With AM05, we obtain for the Ti-Ta-Mo compound TiTa4Mo (C2/m, no. 12) (+1.5% [100] uniaxial strain) an average DOS within approximately ±0.2 eV of the Fermi level of 1.341 states/eV per atom. With HSE06 hybrid DFT, we obtain for the Zr-V-Sn compound ZrVSn (P4/nmm, no. 129) (remark: without LO-TO splitting) a maximum zone-center phonon frequency (no LO-TO splitting) of 302 1/cm. Calculations on Rb2SeCl4IBr (I4mm) with PET-OMat-S (machine-learned potential) yield a V/N of 34 A^3/atom. With DFT-LDA, we obtain for LaYSeP (R3m, no. 160) an average DOS within approximately ±0.2 eV of the Fermi level of 0.329 states/eV per atom and a ⟨vF⟩ of 7.118 10⁵ m/s. Calculations on the Ba-Sr-Mg compound BaSrMg2 (P4/mmm, no. 123) with DFT-LDA yield an average DOS within approximately ±0.2 eV of the Fermi level of 0.846 states/eV per atom and a ⟨vF⟩ of 4.043 10⁵ m/s. Calculations on HgZn2CdSSe3 (Cm) (+1.5% biaxial strain in the (001) plane) with AM05 yield a ΔE vs. the undeformed cell of 2.526 meV per atom and a direction-averaged in-plane stress σip (positive for tension) of 1.123 GPa. Calculations on ZnTlAlSe3Te (P1, no. 1) (under biaxial strain of -1.5% in the (001) plane, other dimensions fixed) with PET-MAD-S 1.6 (machine-learned potential) (remark: without LO-TO splitting) yield a maximum zone-center phonon frequency (no LO-TO splitting) of 355 1/cm. Calculations on the rubidium copper phosphide RbCu4P3 (R-3m, no. 166) with DFT (PBEsol) yield a V/N of 17 A^3/atom. With SevenNet-l3i5 (machine-learned potential), we obtain for the Mo-Rh-Al compound MoRh3Al2 (P4/mmm, no. 123) a Voigt–Reuss–Hill shear modulus of 75.23 GPa, a Hill Young's modulus EH of 201.2 GPa, a C11 of 289.0 GPa, a C12 of 159.7 GPa, a C13 of 171.1 GPa and a C33 of 274.7 GPa. Calculations on Ba2AlBiO6 (Fm-3m) with r²SCAN+rVV10 yield an electron effective mass m* of 0.14 m₀. With GLLB-SC, we obtain for InPS4 (I-4) (+1.5% uniaxial strain along [001]) a theoretical band gap of 4.1 eV. When unstrained InPS4 (I-4) is measured, the band gap is 3.44 eV. Calculations on SrCu2Sn2 (C2/m) (-1% uniaxial strain along [001]) with r²SCAN+D3(BJ) yield an average DOS within approximately ±0.2 eV of the Fermi level of 0.390 states/eV per atom, a ΔE vs. the undeformed cell of 0.589 meV per atom and a σ (uniaxial, tension positive) of -0.861 GPa. Calculations on Pt2AgB (P-3m1) with r2SCAN meta-GGA yield an average DOS within approximately ±0.2 eV of the Fermi level of 0.228 states/eV per atom, a ⟨vF⟩ of 7.295 10⁵ m/s, a Voigt–Reuss–Hill shear modulus of 34.77 GPa, a Hill Young's modulus EH of 97.31 GPa, a C11 of 191.2 GPa and a C12 of 124.8 GPa. With HSE06 hybrid DFT, we obtain for the W-Co-Al compound WCo3Al2 (P4/mmm, no. 123) (under biaxial strain of +1.5% in the (001) plane, other dimensions fixed) (remark: without LO-TO splitting) a maximum zone-center phonon frequency (no LO-TO splitting) of 415 1/cm. With vdW-DF-cx, we obtain for the Mg-Sc-Ru compound MgSc3Ru2 (P4/mmm, no. 123) an average DOS within approximately ±0.2 eV of the Fermi level of 0.628 states/eV per atom. Calculations on WVS3Se (P3m1, no. 156) with DFT (PBEsol) (remark: doubtful: it includes the strain energy of another functional's geometry) yield a formation enthalpy of -0.9 eV atom⁻¹.